Relaxed structures from a DFT study of Mg on Si's site in ZrSiO4 (I41/amd)

They can include metastable forms and reference structures, such as a clean host or a free molecule. Learned potentials proposed many of the starting structures, and made any amorphous part.

A periodic cell (MgO168Si41Zr42), relaxed in r2SCAN:
252
Lattice="-13.2452 0 5.988 -6.6226 -13.2452 0 3.3113 3.3113 14.9701" pbc="T T T"
O -4.528 -8.245 0.307
Si -3.32 -4.98 0.747
O -6.734 -10.205 0.85
O -7.211 -12.781 1.584
O -10.076 -12.842 1.754
O -3.321 -6.202 1.818
O -3.338 -3.768 1.827
Mg -6.188 -11.251 2.211
Si -6.627 -4.947 2.244
Zr -3.342 -1.686 2.246
O -5.408 -8.378 2.649
O -7.847 -8.264 2.634
O -1.257 -1.795 2.739
O -5.422 -1.662 2.672
O -7.792 -12.173 2.87
O -12.019 -11.588 3.316
O -7.844 -4.962 3.322
O -5.411 -4.968 3.321
Zr -9.925 -11.648 3.642
Si -6.636 -8.314 3.712
Zr -3.317 -4.979 3.739
Zr -9.937 -4.97 3.754
Si -6.633 -1.656 3.752
O -9.896 -9.528 4.124
O -3.335 -0.468 4.136
O -9.934 -7.075 4.153
O -3.328 -7.068 4.165
O -9.962 -2.867 4.198
O -3.353 -2.901 4.175
O -6.68 -9.581 4.737
O -13.238 -9.494 4.809
O -13.24 -7.052 4.818
O -6.602 -7.103 4.797
O -6.632 -2.877 4.821
O -6.628 -0.434 4.822
O -0.017 -0.479 4.887
Zr -13.222 -11.584 5.249
Si -9.922 -8.31 5.207
Zr -6.626 -4.981 5.226
Zr -13.247 -4.942 5.245
Si -3.321 -1.671 5.231
Zr -6.441 -11.653 5.305
Si -9.969 -1.647 5.275
O -8.637 -11.618 5.505
O -11.098 -11.6 5.62
O -15.368 -11.57 5.679
O -11.157 -4.965 5.671
O -8.718 -4.973 5.661
O -4.537 -4.979 5.659
O -2.091 -4.97 5.656
O -17.863 -11.652 5.774
O -15.334 -8.302 6.311
O -11.14 -8.306 6.287
O -8.701 -8.286 6.281
O -4.528 -8.31 6.311
O -8.735 -1.655 6.332
O -2.091 -1.678 6.296
O -4.534 -1.644 6.309
O -11.186 -1.621 6.358
Si -9.833 -11.592 6.642
Zr -13.237 -8.275 6.725
Zr -6.62 -8.294 6.72
Si -9.935 -4.966 6.738
Si -3.312 -4.962 6.723
Zr -6.633 -1.657 6.737
Si -16.573 -11.609 6.769
Zr -13.306 -1.651 6.838
O -13.218 -10.37 7.144
O -6.633 -6.199 7.14
O -6.633 -3.755 7.144
O -6.606 0.442 7.148
O -6.578 -10.374 7.169
O -13.244 -6.179 7.156
O -13.249 -3.738 7.174
O 0.057 0.427 7.208
O -9.836 -10.376 7.734
O -3.212 0.447 7.742
O -16.641 -10.384 7.837
O -9.931 -6.194 7.799
O -3.311 -6.176 7.797
O -9.943 -3.747 7.813
O -3.311 -3.734 7.788
O -9.912 0.427 7.851
Si -13.203 -11.585 8.224
Zr -16.559 -8.294 8.234
Zr -9.924 -8.285 8.199
Zr -3.299 -8.26 8.247
Si -13.25 -4.969 8.238
Si -6.633 -4.976 8.212
Zr -3.303 -1.631 8.21
Zr -9.936 -1.648 8.261
Si 0.059 1.664 8.258
O -14.459 -8.289 8.649
O -12.019 -8.285 8.641
O -7.833 -8.282 8.635
O -5.399 -1.634 8.646
O -5.393 -8.272 8.653
O -7.837 -1.65 8.654
O -1.205 -1.652 8.656
O -12.056 -1.604 8.686
O -14.405 -11.577 9.309
O -11.964 -11.584 9.27
O -14.471 -4.976 9.305
O -12.028 -4.972 9.305
O -7.85 -4.966 9.29
O -5.41 -4.967 9.273
O -1.171 1.67 9.314
O 1.274 1.676 9.336
O -18.467 -11.687 9.649
Zr -9.885 -11.575 9.683
Si -13.237 -8.285 9.721
Si -6.62 -8.271 9.717
Zr -9.94 -4.975 9.729
Zr -3.311 -4.922 9.688
Si -6.615 -1.639 9.725
Si 0.011 -1.643 9.735
Zr -16.488 -11.606 9.845
Si -13.266 -1.67 9.773
O -9.931 -9.495 10.121
O -9.94 -7.061 10.136
O -3.31 -2.827 10.121
O -3.3 -0.399 10.124
O -16.505 -9.501 10.178
O -3.297 -7.01 10.151
O -9.946 -2.884 10.169
O -9.874 -0.457 10.195
O -13.228 -9.499 10.801
O -6.621 -9.485 10.799
O -13.244 -7.065 10.792
O -6.634 -7.044 10.778
O -13.206 -2.899 10.83
O -6.626 -2.86 10.79
O -6.608 -0.421 10.801
O 0.02 -0.42 10.804
Zr -13.186 -11.582 11.226
Si -16.546 -8.279 11.236
Si -9.944 -8.28 11.205
Si -3.301 -8.224 11.225
Zr -13.242 -4.979 11.229
Zr -6.631 -4.948 11.198
Si -3.306 -1.615 11.205
Zr 0.024 1.669 11.246
Si -9.917 -1.675 11.257
O -8.719 -4.959 11.644
O -4.541 -4.852 11.576
O -2.082 -4.849 11.584
O -4.501 1.676 11.636
O -2.069 1.675 11.642
O -15.252 -11.587 11.709
O -11.153 -4.972 11.652
O 2.106 1.745 11.725
O -17.68 -11.59 11.852
O -15.33 -8.257 12.313
O -11.159 -8.282 12.284
O -8.725 -8.277 12.275
O -4.543 -8.224 12.268
O -8.697 -1.672 12.325
O -11.133 -1.647 12.332
O -4.525 -1.614 12.279
O -2.085 -1.613 12.276
Si -3.314 -4.838 12.628
Zr -13.242 -8.282 12.727
Zr -6.648 -8.265 12.698
Si -9.934 -4.961 12.724
Zr -13.234 -1.676 12.746
Zr 0.001 -1.651 12.723
Zr -6.612 -1.641 12.727
Si -3.288 1.68 12.713
Si -9.8 1.66 12.835
O -13.231 -6.195 13.144
O -6.619 -6.164 13.116
O -6.642 -3.728 13.127
O 0.013 0.44 13.148
O -13.223 -10.363 13.171
O -6.64 -10.365 13.163
O -13.232 -3.757 13.154
O -6.598 0.445 13.171
O -3.314 -6.095 13.612
O -3.314 -3.665 13.746
O -9.924 -10.351 13.79
O -9.938 -6.183 13.793
O -9.929 -3.746 13.804
O -3.308 0.462 13.787
O -16.437 -10.352 13.879
O -9.814 0.436 13.888
Zr -9.942 -8.268 14.211
Zr -3.383 -8.104 14.167
Si -13.233 -4.978 14.219
Si -6.64 -4.949 14.194
Zr -3.309 -1.604 14.218
Si -6.605 1.663 14.246
Si -0.013 1.651 14.228
Zr -9.916 -1.649 14.251
O -5.455 -8.291 14.575
O -7.869 -8.235 14.614
O -1.219 -1.652 14.635
O -14.455 -8.264 14.66
O -12.022 -8.272 14.653
O -12.007 -1.656 14.663
O -7.831 -1.65 14.664
O -5.395 -1.639 14.651
O -14.457 -4.97 15.277
O -12.019 -4.971 15.297
O -7.848 -4.975 15.281
O -5.422 -4.911 15.256
O -1.241 1.624 15.285
O 1.188 1.626 15.325
O -7.809 1.666 15.348
O -5.387 1.666 15.314
Zr -3.324 -4.917 15.615
Si -13.237 -8.27 15.732
Si -6.644 -8.294 15.677
Zr -9.93 -4.961 15.723
Si -6.611 -1.644 15.731
Zr -3.316 1.675 15.722
Zr -9.896 1.684 15.798
O -9.942 -9.488 16.147
O -9.938 -7.049 16.15
O -3.303 -2.838 16.134
O -16.543 -9.455 16.163
O -9.924 -2.862 16.16
O -9.929 -0.411 16.196
O -3.319 -0.407 16.151
O -13.234 -9.483 16.816
O -6.584 -7.086 16.765
O -13.237 -7.049 16.802
O -13.234 -2.862 16.794
O -6.62 -2.866 16.799
O -6.617 -0.428 16.813
Si -9.938 -8.27 17.219
Zr -13.238 -4.955 17.207
Zr -6.609 -4.965 17.191
Si -9.931 -1.646 17.239
Zr -6.62 1.666 17.253
O -11.148 -4.958 17.643
O -8.705 -4.967 17.638
O -8.716 1.743 17.724
O -4.545 1.67 17.66
O -11.148 -8.27 18.307
O -15.337 -8.237 18.301
O -11.151 -1.647 18.31
O -8.714 -1.647 18.312
Zr -13.249 -8.277 18.729
Si -9.924 -4.958 18.712
Si -9.936 1.751 18.814
O -13.275 -6.188 19.14
O -13.225 -3.744 19.131
O -6.633 2.889 19.173
O -9.943 0.487 19.834
O -9.962 2.949 19.945
Si -13.24 -4.962 20.205
O -12.026 -1.656 20.645

A periodic cell (MgO168Si41Zr42, charge +1, atomic moments summing to 0.9 μB), relaxed in r2SCAN with forces of up to 0.10 eV/Å left:
252
Lattice="-13.2452 0 5.988 -6.6226 -13.2452 0 3.3113 3.3113 14.9701" pbc="T T T"
O -4.534 -8.234 0.326
Si -3.314 -4.96 0.739
O -6.718 -10.207 0.897
O -6.849 -12.782 1.223
O -9.956 -12.789 1.827
O -3.316 -6.181 1.818
O -3.318 -3.751 1.821
Si -6.612 -4.945 2.233
Zr -3.304 -1.666 2.235
Mg -5.533 -10.467 2.271
O -7.345 -12.311 2.368
O -7.862 -8.215 2.628
O -5.423 -8.475 2.668
O -1.216 -1.727 2.663
O -5.391 -1.633 2.674
O -12.069 -11.58 3.321
O -7.829 -4.958 3.312
O -5.395 -4.961 3.31
Zr -10.07 -11.586 3.702
Si -6.676 -8.286 3.72
Zr -9.927 -4.955 3.737
Zr -3.308 -4.953 3.745
Si -6.611 -1.643 3.745
O -9.922 -9.501 4.137
O -9.935 -7.055 4.147
O -3.33 -7.071 4.145
O -3.288 -0.425 4.14
O -9.928 -2.864 4.175
O -3.317 -2.867 4.155
O -6.706 -9.574 4.718
O -13.24 -9.503 4.806
O -13.244 -7.066 4.812
O -6.585 -7.082 4.79
O -6.605 -2.867 4.81
O -6.619 -0.422 4.818
O -0.047 -0.438 4.842
Si -9.92 -8.278 5.212
Zr -13.238 -4.972 5.231
Zr -6.616 -4.961 5.22
Si -9.927 -1.647 5.25
Si -3.297 -1.644 5.223
Zr -13.27 -11.586 5.263
Zr -6.432 -11.629 5.312
O -8.66 -11.593 5.472
O -11.124 -11.583 5.631
O -4.527 -4.964 5.646
O -2.088 -4.961 5.644
O -17.819 -11.659 5.717
O -15.354 -11.544 5.7
O -11.147 -4.968 5.66
O -8.707 -4.968 5.65
O -15.343 -8.31 6.32
O -11.136 -8.288 6.289
O -8.692 -8.266 6.276
O -4.532 -8.316 6.293
O -8.703 -1.655 6.317
O -2.078 -1.669 6.293
O -11.142 -1.643 6.331
O -4.521 -1.627 6.289
Si -9.833 -11.582 6.64
Zr -13.222 -8.283 6.713
Zr -6.613 -8.276 6.727
Si -9.925 -4.969 6.727
Si -3.306 -4.957 6.717
Zr -6.611 -1.655 6.732
Si -16.573 -11.638 6.755
Zr -13.239 -1.72 6.752
O -13.226 -10.369 7.149
O -6.625 -6.188 7.131
O -6.624 -3.747 7.134
O -6.57 -10.366 7.162
O -13.246 -6.207 7.155
O -13.232 -3.774 7.154
O -6.613 0.446 7.152
O 0.059 0.437 7.187
O -9.832 -10.366 7.726
O -3.209 0.453 7.729
O -16.781 -10.397 7.821
O -9.923 -6.195 7.791
O -3.31 -6.177 7.785
O -9.931 -3.751 7.802
O -3.309 -3.729 7.779
O -9.88 0.422 7.849
Si -13.21 -11.584 8.23
Zr -9.915 -8.281 8.205
Zr -3.296 -8.261 8.244
Zr -16.508 -8.233 8.228
Si -13.243 -4.992 8.229
Si -6.627 -4.966 8.205
Zr -9.919 -1.667 8.246
Zr -3.292 -1.631 8.203
Si -6.56 -11.578 8.251
O -14.451 -8.294 8.644
O -12.012 -8.29 8.634
O -7.824 -8.275 8.632
O -5.393 -8.264 8.643
O -7.826 -1.652 8.648
O -5.389 -1.629 8.636
O -1.198 -1.646 8.644
O -12.026 -1.603 8.656
O -14.426 -11.56 9.301
O -11.97 -11.583 9.273
O -14.467 -4.977 9.291
O -12.021 -4.982 9.293
O -7.844 -4.963 9.281
O -5.405 -4.96 9.264
O -1.168 1.673 9.302
O 1.277 1.677 9.323
O -18.53 -11.698 9.603
Zr -9.877 -11.575 9.682
Si -13.223 -8.286 9.718
Si -6.611 -8.267 9.718
Zr -9.932 -4.98 9.722
Zr -3.311 -4.928 9.682
Si -13.248 -1.636 9.73
Si -6.604 -1.637 9.718
Si 0.017 -1.642 9.725
Zr -16.493 -11.658 9.866
O -16.519 -9.511 10.149
O -9.919 -9.496 10.119
O -9.928 -7.065 10.134
O -3.306 -7.015 10.146
O -3.304 -2.829 10.116
O -3.291 -0.4 10.114
O -9.936 -2.895 10.156
O -9.875 -0.472 10.191
O -13.223 -9.498 10.795
O -6.612 -9.483 10.795
O -13.239 -7.06 10.778
O -6.625 -7.042 10.78
O -13.211 -2.87 10.791
O -6.612 -2.857 10.784
O -6.607 -0.414 10.789
O 0.026 -0.421 10.798
Zr -13.173 -11.578 11.227
Si -16.549 -8.29 11.219
Si -9.93 -8.283 11.207
Si -3.313 -8.23 11.228
Zr -13.235 -4.965 11.213
Zr -6.63 -4.948 11.192
Si -3.299 -1.615 11.198
Zr 0.033 1.672 11.235
Si -9.912 -1.696 11.25
O -11.152 -4.972 11.642
O -8.718 -4.964 11.636
O -4.543 -4.869 11.57
O -2.086 -4.865 11.582
O -4.488 1.678 11.633
O -2.059 1.676 11.634
O -15.25 -11.599 11.7
O 2.117 1.712 11.697
O -17.667 -11.593 11.818
O -15.331 -8.263 12.292
O -11.149 -8.282 12.28
O -8.715 -8.277 12.284
O -4.543 -8.234 12.287
O -8.694 -1.678 12.316
O -11.138 -1.648 12.311
O -4.519 -1.606 12.271
O -2.079 -1.614 12.272
Si -3.319 -4.862 12.623
Zr -13.239 -8.272 12.715
Zr -6.631 -8.264 12.706
Si -9.933 -4.964 12.716
Zr -13.232 -1.669 12.727
Zr -6.605 -1.639 12.715
Zr 0.007 -1.647 12.719
Si -3.274 1.684 12.709
Si -9.797 1.66 12.826
O -13.234 -6.183 13.129
O -6.634 -6.168 13.119
O -13.233 -3.749 13.131
O -6.649 -3.726 13.119
O 0.019 0.445 13.148
O -13.213 -10.358 13.156
O -6.624 -10.356 13.15
O -6.582 0.449 13.157
O -3.326 -6.102 13.635
O -3.327 -3.67 13.726
O -9.909 -10.349 13.79
O -9.937 -6.183 13.788
O -9.932 -3.746 13.792
O -3.285 0.468 13.787
O -16.44 -10.351 13.863
O -9.821 0.437 13.873
Zr -9.936 -8.265 14.21
Zr -3.358 -8.143 14.226
Si -13.238 -4.967 14.204
Si -6.667 -4.946 14.183
Zr -9.913 -1.651 14.241
Zr -3.299 -1.6 14.202
Si -6.59 1.668 14.231
Si 0.011 1.667 14.217
O -14.454 -8.257 14.64
O -12.021 -8.265 14.643
O -5.436 -8.283 14.611
O -12.005 -1.654 14.649
O -7.822 -1.643 14.649
O -5.383 -1.639 14.641
O -1.215 -1.642 14.632
O -7.859 -8.244 14.659
O -5.449 -4.912 15.248
O -14.461 -4.959 15.264
O -12.026 -4.961 15.285
O -7.865 -4.972 15.28
O -7.798 1.669 15.324
O -5.371 1.673 15.301
O -1.206 1.668 15.294
O 1.222 1.657 15.302
Zr -3.377 -4.91 15.562
Si -13.241 -8.263 15.717
Si -6.622 -8.264 15.707
Zr -9.947 -4.959 15.712
Si -6.603 -1.633 15.715
Zr -3.296 1.679 15.718
Zr -9.886 1.681 15.781
O -9.951 -9.485 16.149
O -9.922 -2.867 16.147
O -3.282 -2.844 16.13
O -3.298 -0.405 16.142
O -16.546 -9.459 16.159
O -9.956 -7.045 16.15
O -9.92 -0.42 16.179
O -13.238 -9.477 16.799
O -6.576 -7.066 16.811
O -13.245 -7.044 16.79
O -13.232 -2.859 16.788
O -6.616 -2.854 16.786
O -6.602 -0.42 16.797
Si -9.987 -8.265 17.211
Zr -13.246 -4.952 17.199
Zr -6.63 -4.935 17.189
Si -9.925 -1.651 17.226
Zr -6.601 1.673 17.227
O -11.157 -4.964 17.638
O -8.712 -4.971 17.634
O -4.519 1.668 17.647
O -8.694 1.711 17.686
O -11.178 -8.267 18.309
O -15.341 -8.235 18.291
O -11.142 -1.659 18.3
O -8.706 -1.66 18.299
Zr -13.278 -8.268 18.717
Si -9.934 -4.969 18.703
Si -9.914 1.718 18.768
O -13.283 -6.182 19.142
O -13.229 -3.741 19.134
O -6.601 2.892 19.155
O -9.918 0.453 19.797
O -9.92 2.91 19.881
Si -13.255 -4.958 20.208
O -12.017 -1.653 20.643

A periodic cell (MgO168Si41Zr42, charge +3, atomic moments summing to 0.9 μB), relaxed in r2SCAN with forces of up to 0.14 eV/Å left:
252
Lattice="-13.2452 0 5.988 -6.6226 -13.2452 0 3.3113 3.3113 14.9701" pbc="T T T"
O -4.565 -8.441 0.378
Si -3.32 -4.956 0.746
O -6.889 -10.258 0.917
O -6.457 -12.768 1.365
Mg -5.236 -10.307 1.718
O -3.342 -6.189 1.817
O -3.308 -3.75 1.833
O -9.866 -12.779 1.869
Si -6.626 -4.96 2.244
Zr -3.322 -1.668 2.256
O -6.773 -12.466 2.601
O -7.866 -8.254 2.646
O -5.409 -8.548 2.672
O -1.211 -1.658 2.679
O -5.404 -1.639 2.681
O -5.831 -11.597 3.205
O -12.085 -11.589 3.319
O -7.845 -4.978 3.318
O -5.405 -4.969 3.315
Zr -10.114 -11.582 3.713
Si -6.661 -8.357 3.725
Zr -9.943 -4.963 3.745
Zr -3.323 -4.949 3.759
Si -6.628 -1.657 3.751
O -9.931 -9.517 4.156
O -9.954 -7.07 4.156
O -3.328 -7.087 4.155
O -9.941 -2.865 4.179
O -3.309 -2.86 4.166
O -3.306 -0.416 4.164
O -6.704 -9.601 4.788
O -13.266 -9.52 4.819
O -13.255 -7.082 4.824
O -6.579 -7.123 4.778
O -6.623 -2.883 4.814
O -6.623 -0.435 4.823
O -0.011 -0.406 4.832
Si -9.932 -8.288 5.228
Zr -13.252 -4.995 5.224
Zr -6.634 -4.984 5.217
Si -3.306 -1.641 5.242
Zr -13.267 -11.606 5.259
Si -9.945 -1.654 5.259
Zr -6.576 -11.609 5.439
O -8.694 -11.603 5.517
O -4.54 -4.969 5.649
O -15.345 -11.629 5.662
O -11.151 -11.587 5.652
O -11.167 -4.98 5.665
O -8.724 -4.99 5.654
O -2.105 -4.97 5.651
O -17.852 -11.497 5.88
O -15.365 -8.299 6.338
O -11.15 -8.305 6.301
O -8.702 -8.279 6.288
O -4.549 -8.323 6.292
O -11.157 -1.664 6.349
O -8.72 -1.657 6.326
O -2.08 -1.65 6.307
O -4.529 -1.645 6.306
Si -9.881 -11.595 6.68
Zr -13.227 -8.294 6.725
Zr -6.624 -8.261 6.738
Si -9.941 -4.996 6.73
Si -3.323 -4.968 6.726
Zr -6.619 -1.677 6.737
Si -16.496 -11.681 6.757
Zr -13.248 -1.786 6.759
O -6.64 -6.195 7.131
O -6.644 -3.759 7.141
O -13.249 -10.386 7.164
O -6.585 -10.39 7.204
O -13.256 -6.224 7.163
O -13.254 -3.796 7.163
O -6.612 0.43 7.162
O 0.035 0.438 7.217
O -9.851 -10.377 7.752
O -9.942 -6.214 7.801
O -3.329 -6.193 7.788
O -9.943 -3.776 7.807
O -3.319 -3.742 7.791
O -3.238 0.438 7.755
O -16.553 -10.447 7.876
O -9.904 0.401 7.874
Si -13.171 -11.603 8.231
Zr -9.921 -8.292 8.222
Zr -3.312 -8.274 8.232
Si -13.256 -5.017 8.243
Si -6.644 -4.976 8.213
Zr -3.31 -1.649 8.227
Zr -16.471 -8.198 8.262
Zr -9.923 -1.724 8.251
Si 0.041 1.651 8.308
O -12.014 -8.309 8.648
O -7.833 -8.287 8.643
O -5.405 -1.647 8.646
O -14.446 -8.304 8.667
O -5.404 -8.275 8.651
O -12.031 -1.664 8.679
O -7.844 -1.652 8.663
O -1.213 -1.662 8.666
O -14.387 -11.605 9.325
O -11.96 -11.591 9.293
O -14.483 -4.997 9.302
O -12.037 -4.986 9.307
O -7.862 -4.979 9.289
O -5.422 -4.978 9.273
O -1.19 1.654 9.338
O 1.256 1.659 9.362
Si -13.214 -8.302 9.738
Si -6.621 -8.281 9.729
Zr -9.945 -4.997 9.735
Zr -3.331 -4.944 9.693
Si -6.617 -1.65 9.729
Zr -3.261 1.657 9.719
Zr -16.341 -11.659 9.794
Si -13.247 -1.658 9.762
Si 0.002 -1.658 9.751
O -9.922 -9.508 10.141
O -9.94 -7.076 10.149
O -3.319 -2.847 10.135
O -3.306 -0.416 10.136
O -16.541 -9.541 10.151
O -3.307 -7.035 10.151
O -9.941 -2.891 10.158
O -9.945 -0.451 10.18
O -13.232 -9.524 10.804
O -6.623 -9.498 10.807
O -13.24 -7.076 10.797
O -6.638 -7.059 10.795
O -13.254 -2.876 10.823
O -6.63 -2.869 10.794
O -6.616 -0.425 10.8
O 0.012 -0.436 10.822
Si -16.563 -8.312 11.226
Si -9.94 -8.293 11.224
Si -3.312 -8.251 11.222
Zr -13.252 -4.986 11.228
Zr -6.649 -4.964 11.198
Si -9.943 -1.685 11.247
Si -3.315 -1.632 11.216
Zr -6.534 1.646 11.268
Zr 0.026 1.653 11.275
O -17.725 -11.593 11.592
O -11.17 -4.972 11.648
O -8.737 -4.976 11.644
O -4.563 -4.881 11.588
O -2.104 -4.891 11.601
O -15.291 -11.614 11.675
O -4.492 1.664 11.659
O -2.065 1.663 11.661
O 2.11 1.72 11.718
O -15.343 -8.29 12.291
O -11.16 -8.296 12.295
O -8.725 -8.284 12.304
O -4.545 -8.249 12.283
O -11.17 -1.665 12.307
O -8.721 -1.658 12.307
O -4.536 -1.622 12.29
O -2.098 -1.63 12.295
Si -3.339 -4.868 12.635
Zr -13.248 -8.287 12.725
Zr -6.652 -8.285 12.71
Si -9.953 -4.968 12.724
Zr -6.627 -1.659 12.722
Zr -0.011 -1.667 12.739
Si -9.91 1.65 12.738
Si -3.276 1.676 12.735
Zr -13.248 -1.701 12.759
O -13.255 -6.198 13.14
O -6.645 -6.193 13.141
O -13.254 -3.765 13.148
O -6.689 -3.744 13.124
O -13.232 -10.379 13.16
O -6.634 -10.371 13.164
O -6.599 0.436 13.162
O 0.013 0.431 13.179
O -3.355 -6.107 13.656
O -16.561 -10.371 13.793
O -9.919 -10.357 13.81
O -9.956 -6.187 13.796
O -9.953 -3.746 13.796
O -3.341 -3.689 13.755
O -9.952 0.433 13.798
O -3.296 0.461 13.81
Zr -9.944 -8.269 14.221
Zr -3.398 -8.127 14.178
Si -13.261 -4.986 14.22
Si -6.713 -4.96 14.19
Zr -9.934 -1.656 14.234
Zr -3.318 -1.605 14.215
Si -6.616 1.652 14.241
Si 0.005 1.659 14.241
O -5.426 -8.35 14.618
O -14.471 -8.286 14.639
O -12.033 -8.281 14.647
O -7.847 -1.642 14.649
O -7.855 -8.27 14.683
O -12.028 -1.668 14.66
O -5.405 -1.661 14.651
O -1.229 -1.641 14.652
O -14.481 -4.976 15.282
O -12.048 -4.973 15.299
O -7.896 -4.985 15.296
O -5.495 -4.901 15.26
O -7.841 1.652 15.31
O -5.402 1.66 15.315
O -1.207 1.674 15.323
O 1.226 1.665 15.321
Zr -3.476 -4.899 15.584
Si -13.256 -8.281 15.714
Si -6.61 -8.277 15.719
Zr -9.972 -4.958 15.72
Si -6.629 -1.644 15.72
Zr -3.317 1.668 15.73
Zr -9.913 1.669 15.764
O -16.544 -9.477 16.147
O -3.29 -2.869 16.146
O -9.956 -9.495 16.152
O -9.971 -7.05 16.151
O -9.94 -2.869 16.15
O -9.937 -0.419 16.167
O -3.319 -0.421 16.153
O -13.256 -9.492 16.803
O -13.263 -7.063 16.791
O -6.579 -7.071 16.818
O -13.247 -2.877 16.815
O -6.644 -2.864 16.795
O -6.627 -0.43 16.802
Si -10.003 -8.272 17.203
Zr -13.267 -4.963 17.213
Zr -6.658 -4.939 17.211
Si -9.943 -1.65 17.224
Zr -6.625 1.655 17.235
O -8.733 -4.991 17.649
O -11.181 -4.965 17.653
O -8.709 1.714 17.693
O -4.54 1.669 17.658
O -15.351 -8.25 18.315
O -11.189 -8.279 18.3
O -11.158 -1.665 18.306
O -8.725 -1.658 18.301
Zr -13.268 -8.277 18.684
Si -9.957 -4.984 18.715
Si -9.92 1.726 18.785
O -13.267 -6.216 19.146
O -13.308 -3.77 19.188
O -6.658 2.905 19.186
O -9.926 0.453 19.812
O -9.919 2.915 19.922
Si -13.286 -5.011 20.235
O -12.027 -1.668 20.648

A periodic cell (MgO64Si15Zr16, charge +3, net moment 1 μB), relaxed in HSE06 with forces of up to 0.21 eV/Å left:
96
Lattice="6.6226 -6.6226 5.988 6.6226 6.6226 5.988 -6.6226 -6.6226 5.988" pbc="T T T"
O -1.236 -1.651 2.682
O 1.18 -1.681 2.693
Si -0.033 -1.66 3.784
Zr 3.478 1.59 3.8
O 3.278 -2.891 4.165
O 3.216 -0.448 4.172
O -0.04 -2.876 4.854
O -0.041 -0.418 4.86
Zr 0.019 -4.978 5.231
Si 3.206 -1.673 5.235
O -2.097 -5.012 5.644
O 2.119 1.653 5.605
O 2.091 -4.969 5.708
O 4.502 -5.048 5.652
O 4.546 1.612 5.69
O -4.6 -4.868 5.885
O 2.02 -1.697 6.339
O 4.422 -1.603 6.298
Zr 6.445 -1.61 6.604
Si 3.302 1.645 6.745
Si -3.244 -5.046 6.752
Si 3.329 -4.979 6.764
Zr -0.029 -1.668 6.786
Zr 6.592 4.854 6.77
O 6.364 -3.627 6.909
O -0.014 -6.164 7.132
O -0.043 -3.734 7.18
O 6.664 0.428 7.168
O 6.612 2.835 7.175
O 6.807 -6.143 7.401
Mg 8.012 -3.691 7.714
O 3.261 0.44 7.824
O 3.303 2.862 7.809
O -3.287 -6.21 7.869
O 3.377 -6.168 7.886
O -3.303 -3.819 7.884
O 3.351 -3.774 7.862
Zr -3.334 -8.328 8.227
Zr 3.283 -8.298 8.246
Si -0.011 -4.963 8.211
Zr 3.268 -1.649 8.261
Si 6.629 1.618 8.259
O -1.251 -8.189 8.595
O 1.2 -8.185 8.604
O 6.495 -5.844 8.598
O 5.363 -1.624 8.649
O 7.824 -1.922 8.662
O -1.216 -1.604 8.723
O 1.193 -1.626 8.712
O 7.371 -4.988 9.19
O -1.192 -4.974 9.33
O 1.187 -4.962 9.312
O 5.405 1.628 9.316
O 7.846 1.646 9.329
Si -0.029 -8.185 9.648
Zr 3.144 -4.978 9.726
Si 6.576 -1.732 9.717
Zr 9.926 1.648 9.748
Zr 3.315 1.651 9.716
Si 0.002 -1.588 9.818
O 9.893 -0.466 10.144
O 3.297 -9.514 10.156
O 3.246 -7.075 10.202
O 3.279 -2.884 10.155
O 9.947 -2.915 10.166
O 3.246 -0.426 10.182
O -0.057 -9.422 10.663
O -0.037 -7.002 10.767
O 6.531 -2.963 10.794
O -0.017 -2.867 10.838
O 6.656 -0.499 10.779
O -0.004 -0.409 10.953
Zr -0.075 -11.433 11.218
Si 3.273 -1.663 11.235
Si 9.919 -1.687 11.236
Si 3.262 -8.318 11.26
Zr 0.015 -4.955 11.272
Zr 6.654 -4.977 11.444
O 4.534 -4.987 11.531
O 2.092 -4.955 11.652
O 4.49 -8.288 12.344
O 2.072 -1.678 12.34
O 4.505 -1.657 12.285
O 8.7 -1.682 12.302
O 11.132 -1.656 12.324
O 2.051 -8.434 12.356
Si 3.35 -4.97 12.686
Zr 6.599 -1.631 12.7
O 6.636 -6.16 13.217
O 6.643 -3.747 13.197
O 3.329 -6.186 13.768
O 3.364 -3.772 13.774
Zr 3.381 -8.199 14.263
Si 6.638 -4.944 14.301
O 5.39 -4.951 15.321
O 7.843 -4.933 15.373
